First-principles data

Formula & Space group & Case & Functional & Remark & Calculated energy band gap [eV] & expt. \\
\hline
monoclinic dicopper tin trisulfide & - & +2% biaxial strain parallel to (001) & PBEsol & - & 0.00 & - \\
hexagonal MoSSe & P6$_{3}$mc & - & GW (G₀W₀@LDA) & doubtful & 0.99 & MoSSe (Janus 1H monolayer, P3m1): optical gap 1.75 eV (monolayer, 77 K, photoluminescence) \\
orthorhombic BiIrS & Pmn2$_{1}$ & - & LDA & - & 0.00 & - \\
trigonal Ge$_{2}$SbScTe$_{5}$ & P3m1 & +3% biaxial strain parallel to (0001) & HSE03 & - & 0.49 & - \\
InGa2P3 & I-4m2 & - & HSE06 & - & 2.16 & - \\
cubic perovskite barium metatitanate & - & -1% [111] uniaxial strain & PBE & - & 1.67 & unstrained BaTiO3 (Pm-3m): band gap 3.41 eV (thermal gap from high-temperature equilibrium conductivity (above 600 C), conductivity minimum vs PO2) \\
hexagonal potassium nonachlorodimolybdate(III) & P6$_{3}$/mmc & +3.6% biaxial strain parallel to (0001) & PBE & - & 0.92 & - \\
tetragonal ordered AlP$_{0.8}$As$_{0.2}$ & I-4 & +1.2% [001] uniaxial strain & r2SCAN & - & 1.84 & - \\
cubic rubidium bromide & Pm-3m & -2% biaxial strain parallel to (001) & GW (G₀W₀@PBE) & - & 6.91 & unstrained RbBr (rocksalt, Fm-3m): band gap 7.4 eV \\
orthorhombic Fe$_{5}$Ni & Cmmm & -0.75% biaxial strain parallel to (001) & PBE & - & 0.00 & - \\
rock-salt PbTe & Fm-3m & - & PBE0 & - & 1.62 & band gap 0.31 eV (cubic, 298 K) \\
fluorite-type plumbous fluoride & - & initial structure: Aea2 (No. 41) & r2SCAN & - & 4.93 & band gap 5.0 eV (cubic) \\
cubic strontium tin oxide & - & - & TPSS & - & 1.39 & SrSnO3 (perovskite, Pnma): optical gap 4.06 eV \\
monoclinic ordered GaP$_{0.75}$As$_{0.25}$ & Cm & - & HSE06@PBE & - & 1.95 & GaP0.75As0.25 (alloy, F-43m): band gap 2.12 eV (300 K, indirect, single-crystal epitaxial film, optical measurement) \\
orthorhombic ordered AlP$_{0.875}$As$_{0.125}$ & Pmm2 & - & PBE & - & 1.47 & - \\
InGa7Se4S4 & Cm & - & HSE06@PBE & - & 1.84 & - \\
trigonal AlCu$_{2}$InO$_{4}$ & P-3m1 & - & HSE06 & - & 1.46 & - \\
rhombohedral silver metaniobate & R3c & - & HSE06@PBE & - & 4.06 & AgNbO3 (perovskite): band gap 2.7 eV (approximate value) \\
Ca2CrO4 & I4/mmm & +3% biaxial strain in the (001) plane & PBEsol & - & 0.00 & - \\
tetragonal Rb$_{3}$SbSe$_{4}$ & I-42m & - & PBE & - & 1.42 & - \\
Ge2Sb2Se2Te3 & Cm & - & HSE06@PBE & doubtful & 0.48 & - \\
S$_{2}$TaTe$_{2}$Ti & - & 2D sheet, both in-plane lattice constants changed by +1% & PBE & - & 0.00 & - \\
3C-gallium monophosphide & - & - & GW (G₀W₀@PBE) & - & 2.20 & band gap 2.24 eV (sphalerite, 298 K) \\
NaAg3O2 & R-3m & at 7.5 GPa & PBEsol & - & 1.41 & - \\
monoclinic ordered Ge$_{0.5}$Si$_{0.5}$O$_{2}$ & C2 & -0.5% [001] uniaxial strain & HSE06@PBE & - & 6.03 & - \\
cubic lanthanum aluminium oxide & Pm-3m & -4.5% [111] uniaxial strain, lateral dimensions fixed & HSE06 & - & 4.81 & unstrained LaAlO3 (R-3c): band gap 5.6 eV (single crystal, optical measurement) \\
monoclinic LaLuSe$_{3}$ & P2$_{1}$/m & - & PBEsol & - & 1.37 & - \\
trigonal magnesium tin nitride & P3m1 & at p = 8 GPa & r2SCAN & - & 0.27 & MgSnN2 (alloy, Fm-3m) at ambient pressure: band gap 2.3 eV \\
orthorhombic diniobium pentoxide & Cmmm & +2.4% [100] uniaxial strain & r2SCAN & - & 1.83 & unstrained Nb2O5 (amorphous): band gap 3.4 eV \\
rhombohedral ordered Mg$_{0.4}$Zn$_{0.6}$O & R3m & - & LDA & - & 1.33 & Mg0.4Zn0.6O (alloy, wurtzite, P63mc): optical gap 4.35 eV (film, 298 K, approximate, excitonic absorption edge, barrier layers, optical transmittance) \\
orthorhombic FeMnNiPt & Pmmm & -0.8% biaxial strain parallel to (001) & PBEsol & - & 0.00 & - \\
monoclinic GeN$_{4}$Si$_{2}$ & P2$_{1}$/m & +2% [100] uniaxial strain & PBEsol & - & 3.79 & - \\